crystal; symmetry; case; functional; remark; result; experimental value
TiSi2-type RuAl2; -; -; HISS; -; computed minimum direct band gap 1.908 eV; -
PdP2O6; No. 53; +3% strain along the [100] axis, no transverse cell relaxation; HSE06; -; "computed minimum direct band gap 3.902 eV; E_strain 6.015 meV/atom; uniaxial tensile stress (negative in compression) 4.519 GPa"; -
calcium indium selenide (CaIn2Se4); No. 97; -; evGW0@r²SCAN; -; computed minimum direct band gap 2.952 eV; -
Ti4S7Te; No. 160; -; optB88-vdW; doubtful: the gap is so narrow that the bands may be crossed or inverted; computed minimum direct band gap 0.180 eV; -
intermetallic RbKZnSn; No. 11; -; HSE06; -; computed minimum direct band gap 0.922 eV; -
PbCdBr2I2; No. 12; under +2.25% shear between [010] and [001]; HSE06+D3; -; "computed minimum direct band gap 3.741 eV; E_strain 0.652 meV/atom; shear stress component 0.248 GPa"; -
sodium aluminum gallium sulfide (Na2AlGaS4); No. 121; -; HSE06; -; computed minimum direct band gap 4.226 eV; -
BaGeS2; Pm; -; DD-PBE0+SOC; -; computed minimum direct band gap 1.740 eV; -
Ba2LaTaSe6; R-3; -; TPSSh; -; computed minimum direct band gap 1.372 eV; -
barium indium phosphide (BaIn2P2); No. 166; -; HSE06; -; computed minimum direct band gap 0.616 eV; -
strontium magnesium oxide (Sr2Mg3O5); No. 71; uniaxial strain ∥ [001]: +0.8%; PBEsol; -; computed minimum direct band gap 1.852 eV; -
Ge4SSeTe2; No. 160; at a pressure of 3 GPa; MS2; -; computed minimum direct band gap 0.241 eV; -
In3Al2Sb3As2; R3m; at 1.5 GPa; HISS; doubtful; computed minimum direct band gap 0.477 eV; -
wurtzite ZnTe; P63mc; +4.5% uniaxial strain along [0001], other dimensions held; DD-RSH-CAM; -; computed minimum direct band gap 2.057 eV; ZnTe (P63mc): band gap = 2.3 eV (nanostructure, micro-photoluminescence of single nanowires at room temperature)
rhodium aluminum bromide (RhAlBr6); No. 5; -; HSE06+D3; -; computed minimum direct band gap 3.124 eV; -
CdLaLuSiO6; No. 146; -; r²SCAN+D4; -; computed minimum direct band gap 4.614 eV; -